Relaxed structures from a DFT study of vanadium (V, which isn't a vacancy) on Zr's site in ZrSiO4 (I41/amd)

They can include metastable forms and reference structures, such as a clean host or a free molecule. Learned potentials proposed many of the starting structures, and made any amorphous part.

A periodic cell (O168Si42VZr41, charge +1), relaxed in r2SCAN:
252
Lattice="-13.2452 0 5.988 -6.6226 -13.2452 0 3.3113 3.3113 14.9701" pbc="T T T"
O -4.695 -8.278 0.315
Si -3.314 -4.97 0.748
O -6.622 -12.694 1.157
O -6.624 -10.204 1.179
O -9.939 -12.804 1.824
O -3.323 -6.195 1.815
O -3.307 -3.752 1.822
Si -6.623 -11.48 2.241
Si -6.622 -5.076 2.242
Zr -3.312 -1.656 2.244
O -7.808 -8.278 2.586
O -5.446 -8.278 2.584
O -5.408 -1.684 2.662
O -1.215 -1.627 2.662
O -12.026 -11.586 3.32
O -7.845 -11.531 3.305
O -5.403 -11.528 3.306
O -7.843 -5.027 3.305
O -5.4 -5.025 3.305
Zr -9.935 -11.591 3.742
Si -6.627 -8.278 3.71
Zr -9.932 -4.966 3.743
Zr -3.308 -4.965 3.742
Si -6.624 -1.674 3.741
O -9.922 -9.491 4.162
O -9.923 -7.066 4.161
O -3.334 -7.065 4.159
O -9.933 -2.876 4.169
O -3.309 -2.874 4.162
O -3.314 -0.436 4.164
O -13.27 -9.495 4.82
O -6.628 -9.49 4.787
O -13.271 -7.063 4.82
O -6.627 -7.066 4.788
O -6.624 -2.893 4.811
O -6.624 -0.448 4.807
O 0.002 -0.417 4.81
Zr -13.248 -11.596 5.238
Zr -6.623 -11.581 5.237
Si -9.943 -8.278 5.246
Zr -13.247 -4.959 5.242
Zr -6.619 -4.975 5.238
Si -9.934 -1.654 5.24
Si -3.31 -1.656 5.238
O -17.786 -11.576 5.669
O -15.343 -11.591 5.66
O -11.155 -11.584 5.661
O -8.716 -11.591 5.659
O -11.152 -4.972 5.663
O -8.712 -4.967 5.66
O -4.528 -4.966 5.658
O -2.089 -4.971 5.659
O -15.45 -8.277 6.328
O -11.173 -8.277 6.305
O -8.723 -8.277 6.315
O -4.54 -8.279 6.312
O -8.714 -1.655 6.312
O -4.531 -1.658 6.309
O -2.09 -1.653 6.309
O -11.156 -1.642 6.312
Si -16.56 -11.585 6.736
Si -9.935 -11.589 6.736
Zr -13.272 -8.274 6.729
Zr -6.629 -8.277 6.734
Si -9.931 -4.967 6.735
Si -3.308 -4.967 6.733
Zr -6.621 -1.66 6.738
Zr -13.244 -1.629 6.745
O -13.259 -10.365 7.157
O -6.626 -10.368 7.152
O -13.256 -6.178 7.157
O -6.617 -6.187 7.154
O -6.616 -3.75 7.162
O -13.243 -3.731 7.163
O -6.623 0.439 7.156
O 0 0.439 7.161
O -16.569 -10.359 7.801
O -9.936 -10.368 7.807
O -9.933 -6.186 7.809
O -3.309 -6.186 7.808
O -9.934 -3.745 7.806
O -3.305 -3.749 7.808
O -9.933 0.443 7.812
O -3.313 0.436 7.808
Si -13.249 -11.586 8.231
Si -6.624 -11.586 8.232
Zr -16.566 -8.277 8.244
Zr -9.941 -8.277 8.237
Zr -3.315 -8.278 8.234
Si -13.244 -4.956 8.233
Si -6.616 -4.97 8.234
Zr -9.93 -1.654 8.233
Zr -3.309 -1.657 8.23
O -12.039 -8.274 8.646
O -12.029 -1.625 8.649
O -14.475 -8.274 8.652
O -7.845 -8.277 8.659
O -5.406 -8.275 8.658
O -7.839 -1.653 8.659
O -5.401 -1.657 8.658
O -1.217 -1.658 8.658
O -14.469 -11.585 9.303
O -12.029 -11.587 9.304
O -14.465 -4.964 9.304
O -12.024 -4.961 9.307
O -7.837 -4.97 9.304
O -5.397 -4.971 9.312
O -1.221 1.661 9.305
O 1.218 1.659 9.305
Zr -16.558 -11.591 9.73
Si -13.251 -8.274 9.727
Si -6.625 -8.276 9.732
Zr -9.928 -4.967 9.729
Zr -3.305 -4.968 9.731
Si -6.619 -1.656 9.732
Si 0.002 -1.657 9.732
Si -13.243 -1.638 9.729
Zr -3.313 1.655 9.731
O -16.579 -9.49 10.146
O -9.943 -9.498 10.156
O -9.939 -7.059 10.157
O -3.31 -7.053 10.154
O -9.935 -2.874 10.152
O -3.309 -2.882 10.153
O -9.937 -0.434 10.157
O -3.312 -0.44 10.158
O -13.249 -9.494 10.8
O -6.62 -9.495 10.807
O -13.248 -7.055 10.8
O -6.624 -7.057 10.809
O -13.243 -2.863 10.796
O -6.62 -2.877 10.806
O -6.617 -0.437 10.805
O -0.004 -0.438 10.806
Zr -13.245 -11.587 11.227
Si -16.566 -8.278 11.23
Si -9.937 -8.279 11.229
Si -3.311 -8.272 11.225
Zr -13.239 -4.962 11.229
Zr -6.612 -4.968 11.229
Si -9.934 -1.657 11.228
Si -3.31 -1.663 11.223
Zr -0.002 1.657 11.226
O -17.778 -11.589 11.649
O -15.339 -11.584 11.65
O -11.14 -4.966 11.659
O -8.694 -4.967 11.656
O -4.52 -4.966 11.678
O -2.094 -4.967 11.678
O -4.532 1.65 11.655
O -2.092 1.651 11.656
O 2.09 1.658 11.656
O -15.342 -8.278 12.296
O -11.154 -8.278 12.306
O -8.715 -8.28 12.301
O -4.524 -8.257 12.308
O -11.151 -1.659 12.303
O -8.712 -1.66 12.299
O -4.523 -1.679 12.307
O -2.098 -1.678 12.307
Zr -13.248 -8.276 12.724
Zr -6.625 -8.278 12.726
Si -9.914 -4.969 12.727
Zr -13.244 -1.652 12.726
Zr -6.623 -1.656 12.725
Zr 0.003 -1.656 12.725
Si -3.312 1.65 12.728
Si -9.935 1.657 12.724
Si -3.308 -4.967 12.754
O -13.24 -6.184 13.149
O -13.24 -3.746 13.149
O -13.244 -10.371 13.15
O -6.62 -10.368 13.153
O -6.565 -6.188 13.163
O -6.565 -3.747 13.162
O -6.619 0.432 13.15
O -0.003 0.433 13.153
O -16.56 -10.369 13.798
O -9.934 -10.383 13.808
O -9.903 -6.185 13.806
O -9.902 -3.754 13.807
O -9.931 0.436 13.797
O -3.311 0.426 13.803
O -3.309 -6.147 13.88
O -3.309 -3.788 13.882
Zr -9.933 -8.288 14.223
Zr -3.312 -8.271 14.211
Si -13.233 -4.965 14.223
Si -6.515 -4.967 14.227
Zr -9.931 -1.655 14.223
Zr -3.31 -1.663 14.211
Si -6.621 1.654 14.222
Si 0 1.656 14.223
O -14.466 -8.275 14.645
O -12.024 -8.278 14.65
O -7.837 -8.28 14.644
O -12.022 -1.657 14.649
O -7.835 -1.657 14.644
O -5.394 -8.265 14.654
O -5.392 -1.67 14.653
O -1.228 -1.67 14.653
O -14.453 -4.966 15.303
O -12.007 -4.967 15.291
O -7.727 -4.969 15.315
O -5.237 -4.967 15.286
O -5.401 1.643 15.296
O -1.22 1.645 15.297
O -7.841 1.653 15.296
O 1.221 1.667 15.297
Si -13.246 -8.278 15.719
Si -6.62 -8.275 15.719
Zr -9.912 -4.972 15.71
V -3.312 -4.966 15.714
Si -6.618 -1.662 15.719
Zr -3.312 1.629 15.726
Zr -9.936 1.656 15.72
O -16.556 -9.495 16.148
O -9.932 -9.514 16.147
O -9.924 -7.065 16.142
O -3.311 -3.042 16.149
O -9.921 -2.883 16.145
O -3.311 -0.552 16.127
O -9.931 -0.44 16.144
O -13.249 -9.498 16.792
O -13.243 -7.059 16.795
O -6.612 -7.05 16.787
O -13.241 -2.877 16.795
O -6.61 -2.887 16.786
O -6.624 -0.445 16.796
Si -9.932 -8.287 17.214
Zr -13.246 -4.968 17.216
Zr -6.621 -4.968 17.23
Si -9.93 -1.661 17.216
Zr -6.627 1.653 17.215
O -11.16 -4.97 17.636
O -8.718 -4.97 17.642
O -4.529 1.627 17.632
O -8.716 1.658 17.645
O -15.343 -8.258 18.296
O -11.154 -8.28 18.287
O -11.152 -1.659 18.288
O -8.712 -1.664 18.292
Zr -13.244 -8.279 18.712
Si -9.947 -4.968 18.712
Si -9.936 1.659 18.717
O -13.297 -6.188 19.148
O -13.298 -3.747 19.148
O -6.623 2.876 19.136
O -9.936 0.445 19.795
O -9.935 2.883 19.792
Si -13.351 -4.967 20.212
O -12.031 -1.654 20.631

A periodic cell (O168Si42VZr41, charge -1, atomic moments summing to 1.9 μB), relaxed in r2SCAN with forces of up to 0.13 eV/Å left:
252
Lattice="-13.2452 0 5.988 -6.6226 -13.2452 0 3.3113 3.3113 14.9701" pbc="T T T"
O -4.587 -8.286 0.352
Si -3.309 -4.962 0.75
O -6.624 -10.318 1.123
O -6.624 -12.786 1.192
O -9.936 -12.808 1.82
O -3.306 -6.175 1.827
O -3.308 -3.741 1.822
Si -6.625 -11.514 2.211
Zr -3.31 -1.651 2.246
Si -6.621 -4.964 2.251
O -7.841 -8.242 2.678
O -5.411 -8.243 2.678
O -5.401 -1.653 2.671
O -1.22 -1.647 2.67
O -12.028 -11.588 3.317
O -7.838 -11.546 3.309
O -5.411 -11.546 3.307
O -7.838 -4.956 3.329
O -5.403 -4.956 3.33
Zr -9.927 -11.581 3.736
Si -6.627 -8.255 3.744
Zr -9.931 -4.967 3.745
Zr -3.31 -4.966 3.746
Si -6.622 -1.651 3.741
O -9.932 -9.494 4.166
O -3.318 -7.05 4.17
O -9.937 -7.05 4.171
O -9.935 -2.876 4.169
O -3.309 -2.871 4.17
O -3.308 -0.43 4.168
O -13.249 -9.489 4.814
O -6.628 -9.476 4.819
O -13.249 -7.051 4.815
O -6.627 -7.045 4.83
O -6.621 -2.866 4.82
O -6.623 -0.431 4.814
O 0.001 -0.424 4.81
Zr -13.246 -11.582 5.234
Zr -6.625 -11.574 5.222
Si -9.945 -8.273 5.236
Zr -13.245 -4.952 5.242
Zr -6.619 -4.957 5.248
Si -9.931 -1.654 5.239
Si -3.309 -1.65 5.239
O -17.763 -11.605 5.652
O -15.329 -11.586 5.664
O -11.154 -11.585 5.662
O -8.714 -11.588 5.662
O -11.153 -4.962 5.668
O -8.712 -4.961 5.671
O -4.526 -4.963 5.673
O -2.087 -4.965 5.669
O -15.377 -8.277 6.305
O -11.166 -8.274 6.311
O -8.727 -8.273 6.314
O -4.534 -8.273 6.313
O -11.148 -1.652 6.314
O -8.712 -1.654 6.313
O -4.528 -1.65 6.312
O -2.089 -1.65 6.311
Si -16.555 -11.59 6.73
Si -9.934 -11.588 6.734
Zr -13.274 -8.268 6.732
Zr -6.629 -8.269 6.74
Si -9.933 -4.963 6.739
Si -3.305 -4.966 6.744
Zr -13.245 -1.617 6.733
Zr -6.62 -1.65 6.738
O -13.249 -10.362 7.159
O -6.628 -10.363 7.157
O -13.248 -6.173 7.162
O -6.622 -6.179 7.169
O -13.242 -3.73 7.161
O -6.619 -3.74 7.168
O -6.621 0.443 7.16
O 0 0.441 7.156
O -16.551 -10.375 7.808
O -9.936 -10.368 7.807
O -9.937 -6.182 7.812
O -3.305 -6.187 7.816
O -9.932 -3.743 7.812
O -3.304 -3.743 7.811
O -9.932 0.437 7.807
O -3.312 0.439 7.809
Si -13.248 -11.581 8.231
Si -6.626 -11.585 8.227
Zr -16.598 -8.277 8.212
Zr -9.946 -8.277 8.231
Zr -3.316 -8.275 8.233
Si -13.242 -4.95 8.233
Si -6.618 -4.96 8.241
Zr -9.934 -1.65 8.235
Zr -3.309 -1.656 8.236
O -14.48 -8.271 8.648
O -12.038 -8.271 8.654
O -7.851 -8.269 8.657
O -5.41 -8.275 8.659
O -5.403 -1.651 8.659
O -1.215 -1.651 8.657
O -12.022 -1.647 8.659
O -7.841 -1.649 8.659
O -14.466 -11.586 9.305
O -12.027 -11.582 9.303
O -14.46 -4.953 9.309
O -12.022 -4.957 9.308
O -7.84 -4.961 9.31
O -5.397 -4.964 9.309
O -1.224 1.655 9.3
O 1.215 1.658 9.301
Zr -16.568 -11.58 9.722
Si -13.262 -8.271 9.723
Si -6.632 -8.275 9.73
Zr -9.925 -4.964 9.735
Zr -3.303 -4.963 9.747
Si -6.623 -1.652 9.733
Si 0.003 -1.653 9.731
Si -13.244 -1.644 9.727
Zr -3.313 1.656 9.733
O -3.308 -2.862 10.137
O -16.569 -9.494 10.153
O -9.94 -9.498 10.153
O -9.937 -7.057 10.156
O -3.311 -7.064 10.171
O -9.931 -2.871 10.157
O -9.935 -0.431 10.155
O -3.313 -0.434 10.164
O -13.254 -9.491 10.798
O -6.647 -9.502 10.793
O -13.252 -7.052 10.799
O -6.624 -7.057 10.804
O -13.242 -2.864 10.802
O -6.629 -2.872 10.805
O -6.617 -0.432 10.803
O -0.004 -0.433 10.803
Zr -13.249 -11.586 11.225
Si -16.562 -8.273 11.224
Si -9.934 -8.279 11.227
Si -3.312 -8.3 11.231
Zr -13.241 -4.959 11.228
Zr -6.599 -4.964 11.238
Si -9.93 -1.65 11.227
Si -3.31 -1.662 11.231
Zr -0.003 1.658 11.227
O -17.781 -11.591 11.645
O -15.341 -11.587 11.646
O -4.52 -4.914 11.642
O -2.091 -4.915 11.639
O -2.097 1.647 11.649
O 2.091 1.663 11.65
O -11.144 -4.964 11.655
O -8.703 -4.966 11.655
O -4.535 1.651 11.652
O -4.553 -8.357 12.269
O -15.34 -8.276 12.296
O -11.156 -8.278 12.297
O -8.715 -8.279 12.299
O -11.151 -1.653 12.299
O -8.711 -1.653 12.3
O -4.529 -1.683 12.302
O -2.091 -1.681 12.303
Si -16.561 -11.589 12.717
Zr -13.249 -8.273 12.72
Zr -6.608 -8.279 12.725
Si -9.921 -4.967 12.727
Si -3.305 -4.986 12.741
Zr -6.615 -1.66 12.728
Zr -0.004 -1.662 12.728
Zr -13.243 -1.646 12.723
Si -3.314 1.636 12.728
O -13.246 -10.368 13.146
O -6.638 -10.376 13.143
O -13.236 -6.18 13.147
O -13.235 -3.742 13.149
O -6.627 0.438 13.145
O 0 0.433 13.149
O -6.584 -6.182 13.151
O -6.595 -3.748 13.159
O -3.308 -6.328 13.591
O -16.562 -10.369 13.786
O -9.937 -10.381 13.794
O -9.922 -6.187 13.798
O -9.92 -3.746 13.799
O -9.936 0.437 13.792
O -3.313 0.416 13.797
O -3.308 -3.809 13.859
Zr -9.933 -8.285 14.217
Zr -3.312 -8.23 14.225
Si -13.232 -4.963 14.224
Si -6.55 -4.969 14.24
Zr -9.931 -1.653 14.221
Zr -3.309 -1.716 14.241
Si -6.625 1.657 14.219
Si -0.003 1.654 14.22
O -14.463 -8.275 14.642
O -12.026 -8.272 14.64
O -7.85 -8.278 14.646
O -5.417 -8.294 14.634
O -7.843 -1.652 14.647
O -12.023 -1.65 14.646
O -5.407 -1.645 14.645
O -1.214 -1.647 14.646
O -14.455 -4.965 15.292
O -12.01 -4.964 15.293
O -7.803 -4.968 15.289
O -5.347 -4.973 15.324
O -7.846 1.657 15.289
O -5.406 1.653 15.291
O -1.221 1.655 15.294
O 1.216 1.658 15.293
Si -13.243 -8.275 15.716
Si -6.625 -8.279 15.713
Zr -9.911 -4.968 15.719
Si -6.622 -1.649 15.72
Zr -3.313 1.64 15.711
Zr -9.938 1.661 15.713
V -3.313 -4.853 15.861
O -16.558 -9.498 16.115
O -9.937 -9.501 16.141
O -9.933 -7.06 16.14
O -9.928 -2.871 16.142
O -3.31 -2.855 16.144
O -9.935 -0.434 16.142
O -3.309 -0.431 16.151
O -13.228 -9.501 16.78
O -13.245 -7.056 16.789
O -6.632 -7.064 16.791
O -13.233 -2.872 16.791
O -6.626 -2.863 16.796
O -6.625 -0.429 16.792
Si -9.937 -8.28 17.214
Zr -13.253 -4.964 17.22
Zr -6.586 -4.966 17.196
Si -9.934 -1.652 17.217
Zr -6.624 1.661 17.216
O -11.151 -4.962 17.639
O -8.709 -4.961 17.634
O -8.717 1.664 17.638
O -4.53 1.653 17.639
O -15.317 -8.357 18.257
O -11.157 -8.274 18.286
O -11.155 -1.653 18.287
O -8.715 -1.648 18.29
Zr -13.262 -8.277 18.712
Si -9.93 -4.958 18.708
Si -9.935 1.669 18.716
O -13.279 -6.182 19.136
O -13.27 -3.748 19.144
O -6.609 2.872 19.132
O -9.935 0.441 19.781
O -9.934 2.874 19.8
Si -13.317 -4.968 20.225
O -12.023 -1.652 20.636

A periodic cell (O168Si42VZr41, charge -2, atomic moments summing to 2.7 μB), relaxed in r2SCAN with forces of up to 0.11 eV/Å left:
252
Lattice="-13.2452 0 5.988 -6.6226 -13.2452 0 3.3113 3.3113 14.9701" pbc="T T T"
O -4.513 -8.277 0.355
Si -3.309 -4.963 0.747
O -6.623 -10.399 1.147
O -6.622 -12.837 1.207
O -9.931 -12.814 1.818
O -3.299 -6.171 1.831
O -3.313 -3.741 1.82
Si -6.623 -11.579 2.235
Si -6.622 -4.978 2.236
Zr -3.311 -1.655 2.246
O -1.223 -1.663 2.676
O -5.398 -1.646 2.676
O -7.9 -8.279 2.799
O -5.351 -8.279 2.799
O -12.029 -11.6 3.316
O -7.838 -11.583 3.329
O -7.837 -4.971 3.329
O -5.407 -4.972 3.33
Zr -9.93 -11.579 3.739
Zr -9.928 -4.977 3.741
Zr -3.317 -4.976 3.743
Si -6.622 -1.653 3.741
Si -6.625 -8.278 3.782
O -9.964 -9.509 4.184
O -9.964 -7.047 4.184
O -3.287 -7.047 4.185
O -9.934 -2.878 4.167
O -3.311 -2.876 4.17
O -3.309 -0.433 4.169
O -13.231 -9.496 4.806
O -13.231 -7.052 4.806
O -6.622 -2.871 4.816
O -6.624 -0.434 4.816
O -0.001 -0.439 4.817
O -6.625 -9.499 4.861
O -6.625 -7.057 4.86
Zr -13.247 -11.582 5.234
Zr -6.624 -11.584 5.239
Si -9.948 -8.278 5.237
Zr -13.246 -4.959 5.237
Zr -6.621 -4.972 5.24
Si -9.932 -1.657 5.237
Si -3.31 -1.655 5.238
O -17.762 -11.604 5.652
O -15.329 -11.587 5.667
O -11.158 -11.596 5.666
O -8.715 -11.591 5.67
O -11.156 -4.955 5.669
O -8.714 -4.962 5.671
O -4.529 -4.963 5.672
O -2.088 -4.959 5.671
O -15.317 -8.277 6.28
O -11.16 -8.277 6.323
O -8.727 -8.278 6.315
O -4.526 -8.279 6.316
O -11.148 -1.659 6.313
O -8.712 -1.656 6.31
O -4.53 -1.654 6.311
O -2.09 -1.656 6.311
Si -16.555 -11.591 6.733
Si -9.937 -11.59 6.735
Zr -13.264 -8.273 6.733
Zr -6.627 -8.276 6.746
Si -9.935 -4.964 6.738
Si -3.309 -4.965 6.742
Zr -6.622 -1.655 6.734
Zr -13.246 -1.631 6.729
O -13.244 -10.369 7.159
O -6.626 -10.373 7.175
O -13.243 -6.18 7.161
O -6.628 -6.183 7.174
O -13.244 -3.739 7.161
O -6.626 -3.743 7.161
O -6.624 0.436 7.162
O 0.001 0.432 7.163
O -16.546 -10.384 7.817
O -9.938 -10.372 7.81
O -9.938 -6.183 7.812
O -3.309 -6.187 7.811
O -9.933 -3.746 7.813
O -3.309 -3.743 7.811
O -9.934 0.431 7.805
O -3.314 0.435 7.805
Si -13.247 -11.587 8.232
Zr -16.608 -8.277 8.201
Zr -9.945 -8.278 8.229
Zr -3.313 -8.276 8.234
Si -13.244 -4.959 8.231
Si -6.624 -4.96 8.237
Zr -9.936 -1.652 8.234
Zr -3.311 -1.658 8.237
Si -0.001 1.65 8.238
O -14.478 -8.278 8.645
O -12.033 -8.278 8.664
O -7.851 -8.277 8.659
O -5.409 -8.281 8.66
O -12.021 -1.663 8.665
O -7.844 -1.655 8.655
O -5.406 -1.652 8.656
O -1.215 -1.654 8.655
O -18.653 -11.585 9.316
O -14.464 -11.592 9.306
O -12.026 -11.587 9.303
O -14.461 -4.957 9.308
O -12.024 -4.964 9.305
O -7.844 -4.96 9.308
O -5.402 -4.959 9.3
O -1.222 1.646 9.307
O 1.219 1.651 9.308
Zr -16.564 -11.577 9.728
Si -13.266 -8.279 9.722
Si -6.631 -8.28 9.731
Zr -9.928 -4.966 9.735
Zr -3.308 -4.967 9.746
Si -13.245 -1.657 9.729
Si -6.626 -1.653 9.729
Si 0.005 -1.654 9.729
Zr -3.312 1.652 9.732
O -3.313 -0.432 10.138
O -16.533 -9.509 10.172
O -9.936 -9.5 10.154
O -9.936 -7.06 10.156
O -3.312 -7.071 10.151
O -9.93 -2.874 10.158
O -3.31 -2.861 10.15
O -9.931 -0.433 10.155
O -13.256 -9.498 10.799
O -6.641 -9.504 10.795
O -13.256 -7.06 10.798
O -6.63 -7.06 10.798
O -13.242 -2.876 10.804
O -6.627 -2.872 10.798
O -6.635 -0.43 10.794
O 0.015 -0.431 10.795
Si -16.552 -8.278 11.225
Si -9.934 -8.281 11.227
Si -3.312 -8.291 11.228
Zr -13.247 -4.968 11.225
Zr -6.6 -4.966 11.234
Si -9.929 -1.652 11.228
Si -3.31 -1.643 11.229
Zr -6.625 1.654 11.226
Zr -0.001 1.655 11.232
O -11.153 -4.969 11.65
O -4.527 -4.965 11.616
O -2.089 -4.965 11.614
O -17.778 -11.597 11.657
O -15.336 -11.597 11.654
O -8.714 -4.968 11.65
O -4.533 1.647 11.653
O -2.096 1.644 11.652
O 2.094 1.669 11.653
O -15.336 -8.279 12.307
O -11.157 -8.283 12.293
O -8.714 -8.282 12.298
O -4.551 -8.329 12.269
O -11.151 -1.653 12.296
O -8.711 -1.654 12.3
O -4.549 -1.607 12.271
O -2.072 -1.606 12.27
Zr -13.249 -8.278 12.721
Zr -6.609 -8.272 12.724
Si -9.932 -4.97 12.724
Si -3.307 -4.966 12.724
Zr -13.243 -1.657 12.722
Zr -6.607 -1.662 12.724
Zr -0.013 -1.663 12.725
Si -3.314 1.633 12.731
Si -9.934 1.652 12.725
O -13.245 -10.369 13.149
O -6.635 -10.372 13.146
O -13.237 -6.186 13.145
O -6.615 -6.182 13.141
O -6.615 -3.75 13.141
O -13.235 -3.748 13.147
O -6.633 0.439 13.144
O 0.011 0.438 13.145
O -3.309 -6.283 13.621
O -3.309 -3.653 13.625
O -16.556 -10.373 13.793
O -9.937 -10.376 13.788
O -9.941 -6.194 13.79
O -9.941 -3.746 13.79
O -9.934 0.433 13.798
O -3.312 0.424 13.809
Zr -9.932 -8.286 14.219
Zr -3.311 -8.197 14.236
Si -13.236 -4.968 14.221
Si -6.596 -4.967 14.234
Zr -9.929 -1.659 14.221
Zr -3.309 -1.737 14.238
Si -6.625 1.654 14.22
Si -0.001 1.656 14.22
O -14.462 -8.28 14.645
O -12.025 -8.28 14.639
O -7.85 -8.279 14.648
O -5.418 -8.292 14.634
O -12.023 -1.655 14.641
O -7.848 -1.655 14.65
O -5.417 -1.64 14.634
O -1.204 -1.64 14.635
O -14.461 -4.966 15.281
O -12.018 -4.968 15.292
O -7.865 -4.966 15.262
O -5.423 -4.966 15.326
O -7.845 1.655 15.291
O -5.408 1.655 15.292
O -1.218 1.658 15.293
O 1.217 1.654 15.293
Si -13.241 -8.28 15.716
Si -6.624 -8.28 15.716
Zr -9.919 -4.971 15.722
Si -6.622 -1.651 15.717
Zr -3.312 1.631 15.711
Zr -9.935 1.66 15.721
V -3.314 -4.968 16.023
O -16.556 -9.502 16.125
O -9.938 -9.505 16.139
O -9.938 -7.066 16.14
O -9.936 -2.87 16.142
O -3.311 -2.848 16.119
O -9.936 -0.433 16.145
O -3.311 -0.409 16.176
O -13.231 -9.503 16.782
O -13.238 -7.06 16.784
O -6.636 -7.072 16.799
O -13.238 -2.874 16.784
O -6.634 -2.859 16.8
O -6.622 -0.428 16.788
Si -9.937 -8.286 17.213
Zr -13.255 -4.967 17.219
Zr -6.576 -4.966 17.184
Si -9.936 -1.653 17.217
Zr -6.621 1.657 17.217
O -11.147 -4.965 17.639
O -8.704 -4.965 17.625
O -8.714 1.665 17.641
O -4.533 1.663 17.644
O -15.319 -8.328 18.257
O -11.157 -8.28 18.286
O -11.156 -1.653 18.287
O -8.716 -1.644 18.288
Zr -13.26 -8.271 18.712
Si -9.919 -4.962 18.703
Si -9.933 1.679 18.72
O -13.252 -6.183 19.128
O -13.252 -3.75 19.128
O -6.614 2.873 19.134
O -9.934 0.444 19.779
O -9.932 2.888 19.798
Si -13.273 -4.966 20.221
O -12.017 -1.655 20.638
